Q: What does DFT-PBEsol give for Rh2FeGe (space group I4/mmm, #139) (FM configuration)?
A: The V/N is 13 Å³/atom.

Task: estimate the DFT-r2SCAN result for GaCuSr2O3S (space group P4/nmm, #129) (under +3.6% shear between [001] and [110]).
Answer: computed bandgap 1.1 eV
Experiment gives unstrained GaCuSr2O3S (P4/nmm) a band gap of 2.43 eV (powder, diffuse reflectance).